{"formula": "inverse spinel zinc orthostannate", "sg": "Imma, orthorhombic", "xc": "DFT (r2SCAN)", "r2SCAN electronic dielectric constant": 4.08, "expt.": "Zn2SnO4 (Fd-3m): electronic permittivity = 4.13 (film, optical reflectance)"}